At the PBEsol+D3 level, triclinic Ga₆AsP₃Sb₂ (space group No. 1) shows a volume of 23.1 Å³/atom.
At the PET-OMat-S (machine-learned potential) level, niobium replacing titanium (Nb_Ti) in orthorhombic HfTiSi₄ (space group No. 22) (1 in 6) shows a ΔE_sub of -0.13 eV.
At the DFT (PBEsol) level, a neutral selenium-on-copper antisite defect (Se_Cu) in stannite copper cadmium tin selenide (32-atom cell) shows an average outward displacement of the defect's nearest neighbors of 0.280 Å and a maximum host-atom displacement of 1.453 Å.
According to LAK, orthorhombic In₃GaTe₃Se (space group No. 71) has a calculated energy gap of 0.00 eV.
According to GLLB-SC, beta-GaS (space group P63/mmc) has a calculated energy gap of 2.59 eV. As measured, it has a band gap of 2.58 eV (2H beta layered hexagonal, 300 K, optical absorption).
According to DFT (PBEsol), cubic MnGa (001) (space group No. 198) (9.4 Å film) has an electron work function of 4.33 eV.
At the PET-OMat-S (machine-learned potential) level, a neutral germanium monovacancy (V_Ge) in rhombohedral Mg₂GeSiO₆ (space group No. 146) (40-atom cell, from the pure elements) shows an E_f of 9.89 eV.
At the DFT (PBEsol) level, tetragonal Sc₂GaAlN₄ (space group No. 123) shows an incompressibility of 221 GPa.
At the DFT (PBEsol) level, LiCaGaAs2 (space group P3m1) shows a volume of 21.0 Å³/atom.
At the DFT (PBEsol) level, PdSe2 (space group Pa-3) (remark: doubtful: it includes the strain energy of another functional's geometry) shows a formation energy per atom of -0.28 eV atom⁻¹.
At the HSE06@PBE level, MoSeTe (space group P3m1) shows a calculated energy gap of 0.63 eV.
At the DFT-LDA level, rhombohedral Ga₃AlP₂As₂ (112̄0) (space group No. 160) (3.9 Å film) (remark: doubtful: it includes the strain energy of another functional's geometry) shows an E_surf of 0.74 J/m2.